Calculated properties

DFT-LDA predicts that Cu3AgAl3 [R3] has a density of states within about 0.4 eV of the Fermi energy of 0.301 states/eV per atom.
BEEF-vdW gives MgCoAu2B [P4/mmm] a formation energy of 0.04 eV atom⁻¹.
HSE gives Co6PtNi [C2/m] (+2.4% uniaxial strain along [100]) a calculated band gap of 0.00 eV.
r²SCAN predicts that Nb5Mo3 [P4/mmm] (at 20 GPa) has a volume per atom of 15.7 A^3/atom.
r²SCAN gives Ba3Mg2Cu2Bi4 [P-3m1] (+2% biaxial strain in the (0001) plane, other dimensions held) an average nearest-neighbour interatomic distance of 3.094 Å, a minimum distance from Ba to its nearest neighbors of 3.598 Å and a largest Ba–ligand distance in the first coordination shell of 3.694 Å.
GGA-PBEsol gives MoV2C [Cmcm] a formation energy of -0.31 eV atom⁻¹.
GGA-PBEsol predicts that YScGa6 [P4/mmm] has a formation energy of -0.56 eV atom⁻¹.
GGA-PBEsol predicts that orthorhombic SrMoO3 (+0.8% biaxial strain in the (001) plane) has a density of states within about 0.4 eV of the Fermi energy of 0.369 states/eV per atom, an E_strain of 1.496 meV per atom and a direction-averaged in-plane stress σip (positive for tension) of 2.414 GPa.
PBEsol+DMFT gives FeCuGa2 [P4/mmm] (+2.4% uniaxial strain along [001], other dimensions held) a calculated band gap of 0.00 eV.
HSE predicts that ordered Cd0.6Zn0.4Se0.6Te0.4 [Cm] (-1.5% uniaxial strain along [100]) has a calculated Eg (direct) of 1.377 eV.
GGA-PBEsol gives Sr3RuO6 [C2/m] a formation energy of -2.21 eV atom⁻¹.
r²SCAN gives HfTi4N5 [I4/mmm] a bulk modulus K of 284 GPa.
MACE-MPA-0 (machine-learned potential) predicts that ZrPt7 [Fm-3m] (-1.5% uniaxial strain along [111]) has an E_strain of 2.723 meV per atom and a uniaxial stress (+ tensile, − compressive) of -3.570 GPa.
HSE gives SnSc2Se2Te2 [P1] a volume per atom of 28.3 A^3/atom.
MACE-MPA-0+D3(BJ) (machine-learned potential) predicts that C6H10N2O4 [Ibam] (at 4 GPa) has a volume per atom of 7.5 A^3/atom. Measurements on C6H10N2O4 (Ibam) at ambient pressure find a volume of 8.17 Å³/atom (293 K, diffraction).
PET-OMat-S+D3(BJ) (machine-learned potential) predicts that C8H18N2O4 [C2/m] (at 3 GPa) (remark: without LO-TO splitting) has a maximum zone-center phonon frequency (no LO-TO splitting) of 3101 1/cm.
SG4 gives Ba2SnO4 [Fddd] a volume per atom of 19.8 A^3/atom. Experiment gives Ba2SnO4 (I4/mmm) a volume of 16.17 Å³/atom (diffraction).
SCAN predicts that Na2InH5 [P4/mmm] has a volume per atom of 14.5 A^3/atom.
r²SCAN gives Sb2B2P3As [P3m1] a formation energy of 0.05 eV atom⁻¹.
MACE-MPA-0 (machine-learned potential) gives NiHf [Pm-3m] (on the lattice of NiTi) a bulk modulus K of 263 GPa.
OFR2 predicts that BaSnCuSe3 [P2_1/m] (remark: doubtful: it includes the strain energy of another functional's geometry) has a formation energy of -0.93 eV atom⁻¹.
SCAN+rVV10 gives ordered Ga0.5Al0.5Se [I4/mcm] (+0.5% biaxial strain in the (001) plane) an E_strain of 0.115 meV per atom and a direction-averaged in-plane stress σip (positive for tension) of 0.330 GPa.
r²SCAN gives Co2BO3F [R-3c] (remark: not the ground state) a net magnetic moment μ of 0.86 μB/atom.
r²SCAN predicts that MgHg2Be2Te5 [R3m] (at 4 GPa) has a dilatation ΔV/V of -7.380 %.